First-principles data

According to DFT (PBE), the (11-20) surface of h-MgO (space group P63/mmc) (3.5 Å film) has a conduction band minimum below the vacuum level of 2.50 eV. When MgO (Fm-3m) is measured, the electron affinity is 1 eV.

At the DFT (LDA) level, BaLaFe2O6 (space group Fm-3m) shows a longitudinal sound speed in the polycrystalline material of 6.877 km/s, an aggregate shear-wave velocity V_S of 3.891 km/s and an elastic Debye temperature θ_D of 579.3 K.

According to DFT (PBEsol), the (110) facet of B2 PtAl (space group Pm-3m) (13.0 Å thick film) has a workfunction of 4.85 eV.

At the DFT (LDA) level, the (10-10) surface of Hf2CN (space group P-3m1) (8.2 Å film) (remark: doubtful: it includes the strain energy of another functional's geometry) shows a surface energy per unit area of 3.09 J/m2.

According to DFT (r2SCAN), the (100) surface of HfO2 (space group P42/nmc) (5.3 Å film) has an IP of 4.92 eV.

According to DFT (PBE), MnP-type chromium phosphide has a heat of formation of -0.56 eV atom⁻¹. Measurements on it find a formation enthalpy of -124 kJ/mol, or -0.643 eV per atom (give or take 0.044, at 298 K, by chemical transport).

At the DFT (LDA) level, a P_Se center in ordered SnS1.5Se0.5 (space group Imm2) (site fraction 1/4) (remark: doubtful: it includes the strain energy of another functional's geometry) shows a substitution energy E_sub of 1.69 eV.

According to DFT (r2SCAN), a neutral V_W center in hexagonal tungsten disilicide (space group P6222) (simulation box of 27 atoms) has a mean radial shift ⟨Δr⟩ of the defect's first neighbours (negative if inward) of -0.056 Å and a max. displacement of host atoms of 0.119 Å.